r2SCAN predicts that tetragonal Sr2Mo2NO5 [P4/mmm, No. 123] has an E_f of -2.4 eV/atom. r2SCAN gives orthorhombic Au4AgSn [Cmmm, No. 65] a calculated VBM–CBM gap of 0.0 eV. TM gives trigonal Ta2HfSiC4 [P3m1, No. 156] an E_f of 0.0 eV/atom. LDA predicts that Ti4NbCu3 [P4/mmm] has a magnetic moment of 0.2 μB per atom. CHGNet 0.3.0 (machine-learned potential) predicts that Al4Se4TeS [Pmm2] (+3% biaxial strain in the (100) plane) has a total energy per atom referenced to zero strain of 4.483 meV atom⁻¹ and a mean biaxial stress (tension positive) of 0.835 GPa. r2SCAN predicts that post-perovskite MgGeO3 (-1% biaxial strain in the (100) plane) has a calculated VBM–CBM gap of 3.7 eV. Experiment gives unstrained MgGeO3 (Pbca) an optical gap of 5.68 eV (polycrystal, 295 K, diffuse reflectance). HSE12 predicts that TiSn3SSe7 [P3m1] (at 2 GPa) has a calculated Eg^dir of 1.303 eV. PET-OMAD-S+D3(BJ) (machine-learned potential) gives monoclinic LuAlCl6 [C2, No. 5] an arithmetic mean of the Voigt and Reuss shear moduli of 8.31 GPa, an isotropic Young's modulus in the Voigt–Reuss–Hill (VRH) scheme of 20.99 GPa and a polycrystalline Poisson's ratio ν (Hill average) of 0.263. LDA gives triclinic BaSrY2O5 [P-1, No. 2] (P-1 order with 100% unlike pairs) an electron effective mass m* of 0.69 m_0. PBEsol predicts that orthorhombic NbV2Ge6 [C222, No. 21] has an average volume per atom of 15 A^3/atom. OFR2 gives BaRuN3 [Cmcm] a density of electronic states g(E) within roughly 0.2 eV on either side of the Fermi level of 0.331 states/eV per atom and a relative total energy (Pmc21 phase taken as zero) of -60.54 meV atom⁻¹. vdW-DF2 gives orthorhombic Sc2Te3 [Fddd, No. 70] (+0.5% biaxial strain in the (100) plane) an average volume per atom of 33 A^3/atom. When unstrained Sc2Te3 (Fddd) is measured, the volume is 29.41 Å³/atom (298 K, diffraction). PBEsol gives tetragonal Cd4MnS4Se [I-4, No. 82] (spins alternating (101) planes) a magnetic moment of 0.0 μB per atom. r2SCAN predicts that orthorhombic NbW5Mo [Fmm2, No. 42] (+2% biaxial strain in the (010) plane) has a length of lattice vector a of 3.241 Å, a b-axis length of 4.424 Å, a c-axis length of 32.20 Å, a calculated density of 15.94 g cm⁻³, a mean distance to the closest neighbouring atom of 2.742 Å and a min. W–1NN distance of 2.742 Å. TASK predicts that rhombohedral Pb3Hg2Te5 [R-3m, No. 166] has a density of electronic states g(E) within roughly 0.2 eV on either side of the Fermi level of 0.130 states/eV per atom. TASK predicts that tetragonal BaLi2GeS4 [P-421m, No. 113] has a density of electronic states g(E) within roughly 0.4 eV on either side of the Fermi level of 0.298 states/eV per atom. r2SCAN predicts that orthorhombic Ni3AuCu2Sn2 [Amm2, No. 38] (+2% uniaxial strain along [001]) has a length of lattice vector a of 4.262 Å, a b-axis length of 5.590 Å, a c-axis length of 9.554 Å, a calculated density of 10.76 g cm⁻³, a mean distance to the closest neighbouring atom of 2.590 Å and a min. Cu–1NN distance of 2.501 Å. PBEsol gives TaCoAl5 [P4/mmm] (on the lattice of HfCoAl5) a calculated VBM–CBM gap of 0.0 eV. AM05 gives tetragonal SrGa6 [P4/mmm, No. 123] a density of electronic states g(E) within roughly 0.2 eV on either side of the Fermi level of 0.335 states/eV per atom. DD-RSH-CAM gives monoclinic Mg3SnSi2O8 [C2/m, No. 12] (+1% biaxial strain in the (100) plane) a calculated Eg^dir of 4.766 eV. PBEsol gives monoclinic PdAu6In2 [C2/m, No. 12] a density of electronic states g(E) within roughly 0.2 eV on either side of the Fermi level of 0.284 states/eV per atom. SG4 predicts that tetragonal Y3Os2Au [P4/mmm, No. 123] has an E_f of -0.3 eV/atom. rev-vdW-DF2 predicts that rhombohedral Pt2Te3 [R-3m, No. 166] has a density of electronic states g(E) within roughly 0.2 eV on either side of the Fermi level of 0.295 states/eV per atom. HSE06 gives PbBeZn2S4 [P3m1] (on the lattice of PbBeZn2Se4) a mean distance to the closest neighbouring atom of 2.396 Å and an avg. 1NN shell distance (S site) of 2.399 Å. rev-vdW-DF2 gives triclinic ordered PtS1.5Te0.5 [P-1, No. 2] an E_f of -0.4 eV/atom. r2SCAN gives rhombohedral BeHg3S4 [R3m, No. 160] an E_f of -0.3 eV/atom. OFR2 gives tetragonal CaTa7O9 [P4/mmm, No. 123] (on the lattice of BaTa7O9) a density of electronic states g(E) within roughly 0.4 eV on either side of the Fermi level of 0.219 states/eV per atom. HSE06 gives MgNb5O12 [C2] (remark: doubtful: it includes the strain energy of another functional's geometry) an E_f of -2.6 eV/atom. rev-vdW-DF2 predicts that rhombohedral WSnS2Se2 [R3m, No. 160] has a density of electronic states g(E) within roughly 0.2 eV on either side of the Fermi level of 0.305 states/eV per atom. OFR2 predicts that TaW8 [I4/mmm] has a density of electronic states g(E) within roughly 0.2 eV on either side of the Fermi level of 0.401 states/eV per atom. HSEsol gives triclinic ordered ZrMo1.5W0.5O8 [P1, No. 1] a calculated VBM–CBM gap of 4.4 eV. r2SCAN predicts that ThCr2Si2-type BaRh2As2 [I4/mmm] (+2% uniaxial strain along [001], other dimensions held) has a density of electronic states g(E) within roughly 0.2 eV on either side of the Fermi level of 0.664 states/eV per atom, a total energy per atom referenced to zero strain of 2.420 meV atom⁻¹ and a uniaxial tensile stress (negative in compression) of 1.994 GPa.